Calculated properties

Crystal, Space group, Case, Functional, Calculated energy gap [eV], lab value
RhIr5, Cmmm, -, DFT-r2SCAN, 0.00, -
pyrochlore Mn2In2O7, -, -, DFT-HSE06, 2.64, -
triclinic RhTi7(CO3)16, "P-1, No. 2", -, DFT-HSE06, 1.87, -
orthorhombic CdSiN2, "Pna2_1, No. 33", start: r²SCAN, GW (G0W0 from r2SCAN), 3.09, -
orthorhombic BaMn2O4, "Pbcm, No. 57", -, DFT-HSE06, 4.00, -
trigonal SrZn2P2, "P-3m1, No. 164", -, DFT-HSE06, 1.47, "band gap 1.7 eV (powder, diffuse reflectance)"
ZrCuSiAs, P4/nmm, -, DFT-PBEsol, 0.00, -
RuSe2, Pa-3, -, DFT-HSE06, 1.23, band gap 0.9 eV